Computed values

Compound, Space group, System, Functional, Remark, Result, measured
PdSi, P63/mmc, -, DFT (LDA), -, electronic density of states near the Fermi level (within about 0.2 eV) 0.449 states/eV per atom; mean Fermi velocity ⟨vF⟩ 7.257 10⁵ m/s; total energy with respect to the P213 structure -21.63 meV/atom, -
TiRu₂IrO₈, P2/m, +1.6% uniaxial strain along [100], SevenNet-0 (machine-learned potential), -, elastic strain energy 0.744 meV/atom; stress along the uniaxial loading direction (positive for tension) 1.376 GPa, -
Ge2SSe, R-3m, -, DFT-PBEsol, -, formation energy from the elements -0.27 eV per atom, -
HfSeTe, -, "two-dimensional (2D) nanosheet, +6% biaxial strain in its plane", PW91, -, elastic strain energy 68.67 meV/atom; mean in-plane stress (σxx + σyy)/2 (negative in compression) 3.683 N/m, -
Bi3SbSe2Te4, -, "sheet, -0.75% biaxial strain in its plane", PBE0@PBE, doubtful, valence band maximum below the vacuum level 6.19 eV, -
LuPb2AsSe6, P4/mmm, -, DFT-PBE, -, electronic density of states near the Fermi level (within about 0.2 eV) 0.698 states/eV per atom, -
In6GaP5As2, I4mm, -, DFT-r2SCAN, -, formation energy from the elements -0.08 eV per atom, -
Zn₂SnGeO₆, R3, -, MACE-MPA-0 (machine-learned potential), without LO-TO splitting, maximum zone-center phonon frequency (no LO-TO splitting) 665 1/cm, -
B₂NP, P3m1, +1% biaxial strain in the (11-20) plane, GW (G0W0 from PBE), -, calculated energy gap 1.21 eV, -
Pb₂TiZrO₆, P4/mmm, -, DFT-PBEsol, -, calculated energy gap 2.14 eV, -
Ta3Nb3C2P4, P-3m1, -, DFT-PBEsol, -, formation energy from the elements -0.53 eV per atom, -
BN, -, "sheet, +1% biaxial strain in its plane", DFT-PBE, -, elastic strain energy 5.273 meV/atom; mean in-plane stress (σxx + σyy)/2 (negative in compression) 3.389 N/m, -
2H-cuprous aluminate, P6₃/mmc, -, DFT-PBE, -, one-third of the trace of the high-frequency dielectric tensor 5.669, "CuAlO2 (R-3m): electronic permittivity 3.6 (single crystal, along c, refractive index from interference fringes)"
PdNi₃Ge₂Si₂, Pm, -, DFT-PBEsol, -, formation energy from the elements -0.48 eV per atom, -
Hf2ZrS3Se3, -, "sheet, +2% uniaxial strain along a shortest lattice vector", HSE06@PBE, -, conduction band minimum below the vacuum level 4.68 eV, -
AgFeMnO₄, Imma, -, WC, not the ground state, magnetic moment 1.00 Bohr magnetons per atom, -